Calculated properties

[r²SCAN] TaTiCo2 (#123), uniaxial strain ε = -1.5% along [001]: density of states within about 0.2 eV of the Fermi level = 1.227 states/eV per atom, mean Fermi velocity = 3.225 10⁵ m/s, energy relative to the unstrained cell = 0.831 meV/atom, uniaxial stress, positive in tension = -2.154 GPa
[r²SCAN] Ta2MoOs (#225), using the Ta2MoFe cell parameters: mean distance to the nearest neighbour = 2.713 Å, mean distance from the Os site to its 8 nearest neighbours = 2.713 Å
[HSE06] BiCo2F9 (P321): net moment = 0.67 μB per atom
[optB86b-vdW] Hf2MnAu9 (#123): density of states within about 0.4 eV of the Fermi level = 0.851 states/eV per atom, spin polarisation near the Fermi level = -18.89 %, largest spin moment on one atom = 4.053 μB
[r²SCAN] LaZrNO2 (#51): calculated band gap = 1.74 eV [lab value: LaZrNO2 (Pnma): band gap = 2.8 eV]
[r²SCAN] TiCuB (P-3m1): energy of formation = -0.46 eV per atom
[PBEsol] Ta2GaC MAX phase (#194), (0001) in-plane biaxial strain of +2%: volume = 14.3 Å³ per atom
[PBEsol] YSc4N5 (#87): calculated band gap = 0.00 eV
[rVV10] C3H6MoN2O6 (P21/m), at 1.5 GPa: volume = 9.9 Å³ per atom [lab value: C3H6MoN2O6 (P21/m) at ambient pressure: volume = 10.82 Å³/atom (173 K, diffraction)]
[PBEsol] Ca3V2O8 (C2/m): calculated band gap = 3.41 eV [lab value: Ca3V2O8 (R3c): optical gap = 3.55 eV (powder, UV-vis diffuse reflectance onset)]
[r²SCAN] MnV (#221): density = 7.544 g/cm³, mean distance to the nearest neighbour = 2.474 Å, lattice constant a = 2.856 Å, mean distance from the V site to its 8 nearest neighbours = 2.474 Å [lab value: a = 2.9 Å (diffraction)]
[PBEsol] Co3Ni4 (I4/mmm), +2.4% uniaxial strain along [001]: volume = 10.4 Å³ per atom
[PBEsol] HfZr3N4 (#12), uniaxial strain ε = +0.75% along [100]: volume = 11.7 Å³ per atom
[PBEsol] Fe2Mn3Pt (#164), (0001) in-plane biaxial strain of -2.4%: lattice constant a = 3.977 Å, lattice constant c = 5.126 Å, density = 11.15 g/cm³, mean distance to the nearest neighbour = 2.427 Å, shortest distance from Pt to its first shell of neighbours = 2.502 Å, longest distance from Pt to its first shell of neighbours = 2.563 Å
[LDA] CdI2, atomically thin sheet: ionization potential = 6.35 eV
[SevenNet-0+D3(BJ) (machine-learned potential)] Mg2Zn3Se5 (#44): energy of formation = -0.89 eV per atom
[r2SCAN+D3(BJ)] Sc2Bi2Sb2Te9 (#8), 1 GPa: volume = 31.9 Å³ per atom
[rVV10] C5H8BrIN2OS (#2): calculated smallest direct gap = 2.165 eV
[HSE06] PtFe2CoNi (#99): density of states within about 0.2 eV of the Fermi level = 0.324 states/eV per atom, spin polarisation near the Fermi level = -29.18 %, largest spin moment on one atom = 3.437 μB
[MACE-MPA-0 (machine-learned potential)] Ba2GdSbO6 (Fm-3m): volume = 15.8 Å³ per atom
[MACE-MPA-0 (machine-learned potential)] NaBaPbNbO6 (#216): lowest optical phonon at the zone centre (negative if imaginary) = -111.4 cm⁻¹
[B3PW91] Rb2PbHfSe4 (#2), ordered variant in P2/m: calculated band gap = 1.64 eV
[LDA] Rb2FeF5 (#123): net moment = 0.00 μB per atom
[MACE-MPA-0 (machine-learned potential)] Cu5Al7 (#38): lowest optical phonon at the zone centre (negative if imaginary) = 68.91 cm⁻¹